Computed values

monoclinic CuClI (P2_1/m, No. 11)
functional: LDA
calculated energy band gap: 0.00 eV

monoclinic NaNCO (Pm, No. 6)
functional: r²SCAN50
strong-absorption onset (α = 10 μm⁻¹): 9.540 eV
589 nm reflectivity: 4.276 %
refractive index at a wavelength of 589 nm: 1.521
k at 589 nm: 0.000
refractive index at a wavelength of 193 nm: 1.658
k at 193 nm: 0.000

tetragonal ScTiCu4Ga2 (P4/mmm, No. 123)
functional: LDA (VWN)
remark: doubtful: the smearing may have much effect on the result
magnetic moment: 0.00 μB/atom

Cu4CoSi2S7 (C2)
functional: PBEsol+SOC
remark: not the ground state
magnetic moment: 0.21 μB/atom

tetragonal CaAuAg3 (I4mm, No. 107), same cell size and shape as CaAuCd3
functional: r2SCAN
bulk modulus B: 37 GPa

chalcopyrite copper aluminum disulfide (I-42d, No. 122), biaxial ε_∥ = -1%, (001) plane
functional: PBEsol
reciprocal of the direction-averaged inverse hole effective mass: 0.658 m_0
strain energy per atom: 1.185 meV/atom
average of the two in-plane principal stresses (tension taken as positive): -0.994 GPa
expt.: unstrained CuAlS2 (I-42d): hole mass 1.1 m_e (single crystal, heavy holes, topmost valence band V1, from exciton translation mass 1.0-1.3, exciton reflectivity analysis)

rhombohedral RbRhS2 (R3m, No. 160)
functional: r2SCAN
formation enthalpy: -0.92 eV per atom

rhombohedral ordered Hg0.4Zn0.6Te (R3m, No. 160)
functional: PET-MAD-S 1.6 (machine-learned potential)
lowest zone-centre optic mode frequency (negative when imaginary): 19.44 cm-1

monoclinic Ge2S5 (C2/m, No. 12)
functional: SCAN
V/N: 23.5 A^3/atom

hexagonal ordered Ga0.5Al0.5Se (P-6m2, No. 187)
functional: SCAN+rVV10
formation enthalpy: -0.71 eV per atom

full-Heusler ZrCo2Ga, biaxial ε_∥ = +2%, (001) plane
functional: PBEsol+SOC
mean density of states in a window of roughly ±0.2 eV centred on E_F: 0.537 states/eV per atom
maximum local spin moment: 0.555 μB
largest single-atom μ_orb (magnitude): 0.024 μB

Fe4TiSi3 (P4/mmm), +1% biaxial strain in the (001) plane
functional: TPSS
mean density of states in a window of roughly ±0.2 eV centred on E_F: 0.186 states/eV per atom

LuGe (Cmcm), on the lattice of YGe
functional: HISS
transverse elastic wave velocity in the polycrystal: 2.322 km/s
Debye temperature from elastic constants: 270.5 K

Au2Bi2ZrO4Se2 (I4/mmm)
functional: rev-vdW-DF2
remark: doubtful: two programs disagree under rev-vdW-DF2
average electron effective mass: 0.16 m_0

W (Pm-3n)
functional: MACE-MPA-0 (machine-learned potential)
V/N: 16.2 A^3/atom
expt.: volume 16.42 Å³/atom (diffraction)

monoclinic AuCuIn2Se2Te2 (C2, No. 5)
functional: PBEsol
formation enthalpy: -0.24 eV per atom

monoclinic Cd2SnS3 (C2/c, No. 15)
functional: PBEsol
modulus of rigidity (Hill average): 31.77 GPa
E_VRH: 83.33 GPa
highest Γ-point phonon frequency of the simulation cell: 248.3 cm-1
energy relative to the Immm ordering: -9.807 meV/atom
Poisson's ratio ν_H in the Hill approximation: 0.311
longitudinal sound velocity v_l (polycrystalline): 4.471 km/s

N (P-1), -0.75% uniaxial strain along [010]
functional: HSE06+D3(BJ)
calculated direct band gap: 9.219 eV
reciprocal of the direction-averaged inverse hole effective mass: 4.803 m_0
expt.: N2 (Pa-3): optical gap 8.5 eV (film, 6 K, VUV absorption)

VCoGe (P63mc)
functional: rMS-RPBEl
mean density of states in a window of roughly ±0.2 eV centred on E_F: 0.359 states/eV per atom
relative energy vs. the P4/nmm polymorph: -273.6 meV/atom

tetragonal Co4Ga3Sn (P4/mmm, No. 123), -0.75% strain applied along the [100] axis
functional: r2SCAN
V/N: 12.3 A^3/atom

orthorhombic HMnOI (Cmc2_1, No. 36)
functional: PBEsol
magnetic moment: 0.00 μB/atom

trigonal HfSnSe2Te2 (P3m1, No. 156), under an applied pressure of 1.5 GPa
functional: rMS-RPBEl
mean density of states in a window of roughly ±0.2 eV centred on E_F: 0.200 states/eV per atom

orthorhombic HfNb2P (Cmcm, No. 63), biaxial ε_∥ = +4.5%, (001) plane
functional: r2SCAN
longest Nb–neighbour distance in the first coordination sphere: 3.245 Å
out-of-plane strain normal to (001): -3.130 %

Bi3Se2S2 (C2/m)
functional: PET-OMat-S (machine-learned potential)
bulk modulus B: 32 GPa

MgLuCu2 (P4/mmm)
functional: r2SCAN
formation enthalpy: -0.15 eV per atom

monoclinic Ti5In2 (C2/m, No. 12), -1% strain applied along the [001] axis
functional: r2SCAN
mean density of states in a window of roughly ±0.2 eV centred on E_F: 0.898 states/eV per atom
strain energy per atom: 0.721 meV/atom
uniaxial stress (+ tensile, − compressive): -1.037 GPa

monoclinic HgN3 (mercurous azide) (P2_1/c, No. 14), under an applied pressure of 1.5 GPa
functional: r²SCAN+D3(BJ)
average electron effective mass: 1.35 m_0

FeIr2 (P21/m)
functional: PBEsol
V/N: 13.1 A^3/atom

hexagonal TiWInC (P6_3mc, No. 186)
functional: MVS
mean density of states in a window of roughly ±0.2 eV centred on E_F: 0.369 states/eV per atom

monoclinic La3Cu2Sn4 (C2/m, No. 12), biaxial ε_∥ = -1%, (100) plane
functional: r2SCAN
longest La–neighbour distance in the first coordination sphere: 3.650 Å
out-of-plane strain normal to (100): 0.828 %

monoclinic Pb4Cd2TeSSe4 (C2, No. 5), +1.6% biaxial (100) strain at constant perpendicular cell length
functional: HSE06
⟨d_NN⟩: 2.855 Å
minimum first-shell coordination distance d_min of Se: 2.755 Å
longest Se–neighbour distance in the first coordination sphere: 3.301 Å

monoclinic NbCo2 (C2/m, No. 12)
functional: PBEsol
mean density of states in a window of roughly ±0.2 eV centred on E_F: 0.914 states/eV per atom
spin polarisation in the vicinity of the Fermi level: -8.21 %
modulus of rigidity (Hill average): 96.99 GPa
E_VRH: 256.7 GPa
maximum local spin moment: 0.161 μB
Poisson's ratio ν_H in the Hill approximation: 0.324
expt.: NbCo2 (Fd-3m): Young's modulus 290 GPa (nanoindentation)